DFT results

formula, space group, case, lab value, functional, remark, result
CoNiSi₂, "Pmn2₁, No. 31", -, -, GGA-PBEsol, -, volume 12 Å³ per atom
Ca₄N₂ClI, "R-3m, No. 166", -, -, HSE, -, formation energy -1.4 eV per atom
Sc2NbB6, P6/mmm, -, -, LDA, -, volume 9 Å³ per atom
Au₂GaAlO₄, "Pmma, No. 51", -, -, GGA-PBEsol, doubtful: the gap is so narrow that the bands may be inverted, electron effective mass 0.46 electron masses
Hf₂S₃Se, "Pm, No. 6", -, -, r2SCAN+D3(BJ), -, lowest optical phonon at the zone centre (negative if imaginary) 59.35 cm⁻¹
LiIrTe₂, "R-3m, No. 166", -, -, MACE-MPA-0 (machine-learned potential), -, formation energy -0.4 eV per atom
Bi4S4I3Cl, Cm, -, -, PET-OMat-S+D3(BJ) (machine-learned potential), -, shear modulus (Hill average) 11.58 GPa; Young's modulus (Hill average) 29.53 GPa; Poisson's ratio (Hill average) 0.275
perovskite potassium zinc fluoride, "Pm-3m, No. 221", -, volume 13.29 Å³/atom (diffraction), PET-OMAD-S (machine-learned potential), -, volume 13 Å³ per atom
Ga₄P₂AsSb, "P-4m2, No. 115", same cell size and shape as In₄P₂AsSb, -, r²SCAN, -, mean distance to the nearest neighbour 2.623 Å; mean distance from the Ga site to its 4 nearest neighbours 2.651 Å
Ga₂Al₂N₃P, "Cmm2, No. 35", -, -, SCAN, doubtful: it includes the strain energy of another functional's geometry, formation energy -0.8 eV per atom
Na₂CdO₂, "I4/mmm, No. 139", -, -, GGA-PBEsol, -, shear modulus (Hill average) 18.25 GPa; Young's modulus (Hill average) 48.47 GPa; elastic constant C11 76.50 GPa; elastic constant C12 18.39 GPa; elastic constant C13 22.03 GPa
K₂NaI₃, "Immm, No. 71", -, -, HSE, -, lattice constant a 4.861 Å; lattice constant b 6.992 Å; lattice constant c 14.73 Å; density 3.196 g/cm³; mean distance to the nearest neighbour 3.396 Å; mean distance from I to its 6 nearest neighbours 3.472 Å
Ti6Mn4FeRu, I4/mmm, -, -, PBEsol+SOC, -, "density of states within about 0.4 eV of the Fermi level 0.892 states/eV per atom; largest spin moment on one atom 0.724 μB; largest orbital moment on one atom, in size 0.012 μB"
Mo₂Ru₃Ag₃, "Amm2, No. 38", -, -, GGA-PBEsol, -, elastic Debye temperature 373.2 K
ZrRu₃B, "Pm-3m, No. 221", -, -, SevenNet-0 (machine-learned potential), -, longitudinal speed of sound in a polycrystal 5.971 km/s; transverse speed of sound in a polycrystal 2.820 km/s; elastic Debye temperature 390.6 K
Ca₂Cu₄SeS₃, "Cm, No. 8", -, -, HSE, -, mean distance from S to its 4 nearest neighbours 2.407 Å; mean distance from Se to its 4 nearest neighbours 2.505 Å